| compound | symmetry | system | observed | method | remark | highest zone-center phonon [cm-1] |
|---|---|---|---|---|---|---|
| V4NbZr | F-43m | -1% uniaxial strain along [111] | - | DFT-r2SCAN | without LO-TO splitting | 286 |
| Ta6C5 | C2/m | - | - | DFT-PBEsol | without LO-TO splitting | 732 |
| AuLaO3 | Ama2 | - | - | SevenNet-l3i5 (machine-learned potential) | without LO-TO splitting | 587 |
| Ni2ScYMg | I-4m2 | - | - | DFT-HSE06 | without LO-TO splitting | 338 |
| W2V | I4/mmm | - | - | DFT-PBEsol | without LO-TO splitting | 308 |
| WLuO4 | Cmmm | - | - | DFT-HSE06 | without LO-TO splitting | 832 |
| Sn2CdBeSb4 | I-4 | - | - | PET-OMAD-S (machine-learned potential) | without LO-TO splitting | 453 |
| CaAuSb | P63mc | +2.4% uniaxial strain along [1-100] | - | PET-OMat-S (machine-learned potential) | without LO-TO splitting | 195 |
| B1 SrO | - | +2.4% shear strain between [001] and [110] | unstrained SrO (Fm-3m): highest zone-centre phonon = 224 cm⁻¹ | rigid-ion Morse (force field) | without LO-TO splitting | 301 |
| Fe8Mo | I4/mmm | on the lattice of MoCr8 | - | DFT-r2SCAN | doubtful; without LO-TO splitting | 322 |
| Ba2RbSbO | P4/mmm | - | - | MACE-MPA-0 (machine-learned potential) | without LO-TO splitting | 273 |
| AgCd2InS4 | I-42m | - | - | DFT-r2SCAN | without LO-TO splitting | 313 |